First-principles data

W2Mo2S5Se3, free-standing 2D crystal by optB88-vdW → conduction-band effective mass 0.46 mₑ
hexagonal CrSi2, under uniaxial strain of +2.4% in the [0001] direction, other dimensions fixed by rSCAN → conduction-band effective mass 0.90 mₑ; vs measured: unstrained CrSi2 (C40, P6222): electron mass = 20.2 m_e (density-of-states)
trigonal GaBiO4 (P3_121, no. 152) by r2SCAN meta-GGA → conduction-band effective mass 0.43 mₑ
hexagonal GaN (P6_3/mmc, no. 194), at 1.5 gigapascals by r2SCAN+rVV10 → conduction-band effective mass 0.20 mₑ; vs measured: GaN (wurtzite, P63mc) at ambient pressure: electron mass = 0.2 m_e
GeBi2Te4, sheet by DFT (PBEsol) → conduction-band effective mass 0.10 mₑ
Y2SiWO8 (I-4), +1.5% uniaxial strain along [001] by DFT (PBEsol) → conduction-band effective mass 2.05 mₑ
monoclinic Sn2PbSiO8 (P2, no. 3) by r2SCAN+rVV10 → conduction-band effective mass 0.21 mₑ
NaLiB2F8 (Amm2) by PBE+D3(BJ) → conduction-band effective mass 0.67 mₑ